* calcium bismuth arsenide Ca4BiAs (I4mm), substitutional Ni impurity at the As site, 1/5 substitution: GGA-PBEsol lattice parameter along the a axis 4.653 Å, c-axis length 16.29 Å, doped-site bond distance d_avg, averaged over the 9 nearest neighbours 3.200 Å, ΔV/V (per-atom volumes) -0.036 %
* rock-salt TiN (Fm-3m), In substituting for Ti, 1 in 16: GGA-PBE lattice parameter along the a axis 4.282 Å, doped-site bond distance d_avg, averaged over the 6 nearest neighbours 2.212 Å, ΔV/V (per-atom volumes) 2.484 %
* In4O3Te3 (P1): r²SCAN lattice parameter along the a axis 4.181 Å, b-axis length 7.261 Å, c-axis length 8.031 Å
* zinc-blende HfN, substitutional Nb impurity at the Hf site, 1/16 substitution: GGA-PBE lattice parameter along the a axis 4.898 Å, doped-site bond distance d_avg, averaged over the 4 nearest neighbours 2.114 Å, ΔV/V (per-atom volumes) -0.558 %
* calcium zinc selenide CaZn3Se4 (Amm2): GGA-PBE lattice parameter along the a axis 4.187 Å, b-axis length 10.10 Å, c-axis length 10.47 Å, ρ 4.140 g cm⁻³, average nearest-neighbor distance 2.516 Å, shortest nearest-neighbor distance 2.452 Å
* ordered TaAs0.5P0.5 (Imm2), substitutional Hf impurity at the Ta site (next to 2 As and 4 P), 10% Hf doping: GGA-PBE lattice parameter along the a axis 3.390 Å, b-axis length 3.430 Å, c-axis length 11.65 Å, doped-site bond distance d_avg, averaged over the 6 nearest neighbours 2.626 Å, ΔV/V (per-atom volumes) 1.257 %
* TaWO4 (Cmmm): GGA-PBEsol lattice parameter along the a axis 7.003 Å, b-axis length 7.046 Å, c-axis length 2.756 Å, ρ 10.47 g cm⁻³, average nearest-neighbor distance 1.994 Å, shortest nearest-neighbor distance 1.976 Å
* yttrium scandium indium nitride YScInN3, film with its surfaces parallel to the (010) planes, roughly 7 angstroms thick, using the ordered phase's crystallographic axes: GGA-PBE lattice parameter along the a axis 3.345 Å, b-axis length 9.936 Å, average nearest-neighbor distance 2.297 Å, vertical distance between the top and bottom atoms 4.725 Å
* monoclinic NbTe2 (C2/m): GGA-PBEsol lattice parameter along the a axis 14.53 Å, b-axis length 3.602 Å, c-axis length 9.287 Å [expt.: a = 19.39, b = 3.64, c = 9.38 Å (powder, X-ray diffraction, on the paper's own axes)]
* ruthenium iridium silicide RuIrSi2, film with its surfaces parallel to the (110) planes, ca. 15 Å thick: GGA-PBEsol lattice parameter along the a axis 4.218 Å, b-axis length 5.737 Å, average nearest-neighbor distance 2.462 Å, vertical distance between the top and bottom atoms 12.80 Å
* Ga1 In3 S1 Se3 (P3m1), substitutional Sb impurity at the Se site (site 1 of 3), 1/12 substitution: PBE+D3(BJ) lattice parameter along the a axis 3.926 Å, c-axis length 16.66 Å, doped-site bond distance d_avg, averaged over the 3 nearest neighbours 2.829 Å, ΔV/V (per-atom volumes) 0.858 %
* C1 Ge1 Si1 (P3m1): GGA-PBE lattice parameter along the a axis 3.353 Å, c-axis length 8.819 Å, ρ 4.361 g cm⁻³, average nearest-neighbor distance 1.981 Å, shortest nearest-neighbor distance 1.912 Å
* indium gallium nitride InGa2N3 (Cmc2_1): GGA-PBEsol lattice parameter along the a axis 9.900 Å, b-axis length 5.711 Å, c-axis length 5.334 Å, ρ 6.526 g cm⁻³, average nearest-neighbor distance 1.982 Å, shortest nearest-neighbor distance 1.949 Å
* cubic double perovskite Cs2AgInBr6: GGA-PBEsol lattice parameter along the a axis 10.91 Å [expt.: a = 11 Å (cubic double perovskite, powder, XRD)]
* ordered Si0.5Sn0.5 (P3m1), substitutional As impurity at the Sn site (next to 3 Si and 1 Sn), 1/12 substitution: GGA-PBEsol lattice parameter along the a axis 4.169 Å, c-axis length 10.50 Å, doped-site bond distance d_avg, averaged over the 4 nearest neighbours 2.549 Å, ΔV/V (per-atom volumes) -1.547 %
* titanium aluminum silicide Ti4AlSi3 (I4/mmm): r²SCAN lattice parameter along the a axis 5.477 Å, c-axis length 7.794 Å
* tungsten niobium oxide WNbO4 (Cmmm), substitutional N impurity at the O site (next to 1 Nb and 2 W), 12.5% N doping: GGA-PBEsol (remark: doubtful: the cells may differ in a second way, such as a distortion that only some of them made, so their differences needn't come from the stated change) lattice parameter along the a axis 6.905 Å, b-axis length 6.971 Å, c-axis length 2.855 Å, doped-site bond distance d_avg, averaged over the 3 nearest neighbours 1.951 Å, ΔV/V (per-atom volumes) 1.055 %
* Ge2 Hf1 O8 Si1 (Pm): r²SCAN lattice parameter along the a axis 4.451 Å, b-axis length 2.916 Å, c-axis length 8.968 Å, ρ 6.847 g cm⁻³, average nearest-neighbor distance 1.866 Å, average distance from Hf to its 6 nearest neighbors 2.041 Å
* Ga2AlAsSb2 (Imm2), Sn substituting for Al, 1 in 5: GGA-PBEsol lattice parameter along the a axis 4.285 Å, b-axis length 12.73 Å, c-axis length 5.990 Å, doped-site bond distance d_avg, averaged over the 4 nearest neighbours 2.772 Å, ΔV/V (per-atom volumes) 2.112 %
* TiPtNiAl3 (Amm2), Mg substituting for Ti, 16.7% Mg: GGA-PBEsol lattice parameter along the a axis 3.654 Å, b-axis length 3.920 Å, c-axis length 11.73 Å, doped-site bond distance d_avg, averaged over the 12 nearest neighbours 2.740 Å, ΔV/V (per-atom volumes) 0.399 %
* ZrWAl6 intermetallic (C2/m), substitutional Sn impurity at the Al site (next to 8 Al, 2 W and 2 Zr), +1% equibiaxial strain parallel to (001), a {101} plane of the underlying tetragonal lattice, Sn doping level 2.78%: GGA-PBEsol lattice parameter along the a axis 9.490 Å, b-axis length 3.883 Å, c-axis length 7.685 Å, doped-site bond distance d_avg, averaged over the 12 nearest neighbours 2.911 Å, ΔV/V (per-atom volumes) 0.377 %
* C3 N3 Nb3 Ta2 W1 (P31m): GGA-PBEsol lattice parameter along the a axis 5.175 Å, c-axis length 5.459 Å
* ordered Ge0.125Si0.875 (Amm2), substitutional As impurity at the Ge site, 1/4 substitution: GGA-PBE lattice parameter along the a axis 3.894 Å, b-axis length 7.780 Å, c-axis length 10.99 Å, doped-site bond distance d_avg, averaged over the 4 nearest neighbours 2.447 Å, ΔV/V (per-atom volumes) -0.341 %
* In5GaSe4S2 (Cm): r²SCAN+D3(BJ) lattice parameter along the a axis 16.79 Å, b-axis length 3.915 Å, c-axis length 12.29 Å, ρ 5.116 g cm⁻³, average nearest-neighbor distance 2.550 Å, β (conventional cell) 124.7 °
* ThCr2Si2-type BaRu2As2, substitutional Si impurity at the As site, 3.85% Si doping: GGA-PBEsol lattice parameter along the a axis 4.149 Å, c-axis length 11.98 Å, doped-site bond distance d_avg, averaged over the 4 nearest neighbours 2.334 Å, ΔV/V (per-atom volumes) -0.281 %
* β-K2SO4-type Ba2SiO4: GGA-PBEsol lattice parameter along the a axis 7.501 Å, b-axis length 5.778 Å, c-axis length 10.24 Å [expt.: a = 7.507, b = 5.811, c = 10.22 Å (powder XRD, on the paper's own axes)]
* Ag9In2Sn intermetallic (P2/m): GGA-PBEsol lattice parameter along the a axis 5.858 Å, b-axis length 4.172 Å, c-axis length 9.250 Å
* ordered Hf0.5Zr0.5O2 (Pmma): GGA-PBEsol lattice parameter along the a axis 6.454 Å, b-axis length 3.986 Å, c-axis length 9.647 Å
* ordered Hf0.5Ti0.5S2 (Pc): r²SCAN lattice parameter along the a axis 6.002 Å, b-axis length 6.188 Å, c-axis length 6.241 Å
* Ge2 Pb1 Se4 Sn1 (Pm), substitutional In impurity at the Ge site (site 2 of 2), 1 in every 8, with +2.25% equibiaxial strain parallel to (001) in the ordered crystal's frame: rVV10 lattice parameter along the a axis 4.625 Å, b-axis length 4.242 Å, c-axis length 11.51 Å, doped-site bond distance d_avg, averaged over the 3 nearest neighbours 2.907 Å, ΔV/V (per-atom volumes) 0.156 %
* Mg2Cd3Te5 (Cm), Ga substituting for Cd (site 2 of 3), 1 in 9: GGA-PBEsol lattice parameter along the a axis 7.947 Å, b-axis length 4.587 Å, c-axis length 18.78 Å, doped-site bond distance d_avg, averaged over the 4 nearest neighbours 2.762 Å, ΔV/V (per-atom volumes) 0.017 %
* lead silicide PbSi11 (P3m1), substitutional Al impurity at the Si site (site 5 of 11), 1/44 substitution: GGA-PBEsol lattice parameter along the a axis 3.911 Å, c-axis length 19.43 Å, doped-site bond distance d_avg, averaged over the 4 nearest neighbours 2.414 Å, ΔV/V (per-atom volumes) 0.734 %